Simulation summary

Mn3Nb2O8 (C2/c) | DFT-r2SCAN | largest single-site spin moment (m$_{max}$): 4.460 Bohr magnetons
ZrNbCSi (R3m) | PET-OMAD-S (machine-learned potential) | bulk elastic modulus: 162 GPa
SiGe (P6$_{3}$/mmc) | DFT-PBE | V/N: 18 Å³ per atom
InTe (I4/mcm) | MACE-MPA-0 (machine-learned potential) | V/N: 34 Å³ per atom [measured: InTe (Fm-3m): volume 29.22 Å³/atom (diffraction)]
AlNbO4 (P-4m2) | GW (G0W0 from PBE) | calculated E$_{g}$ (direct): 3.465 eV
α-quartz SiO$_{2}$ | DFT-PBEsol | calculated E$_{g}$ (direct): 6.013 eV [measured: SiO2 (P42/mnm): optical gap 8.75 eV (single crystal, 290 K, optical absorption threshold)]
PbF$_{2}$ (Fm-3m) | GW (G0W0 from PBE) | calculated bandgap: 6.2 eV [measured: band gap 5.84 eV (298 K, reflectance)]
MgSn$_{5}$O$_{6}$ (Cm), ε_[010] = +0.8%, uniaxial | DFT-PBE | V/N: 19 Å³ per atom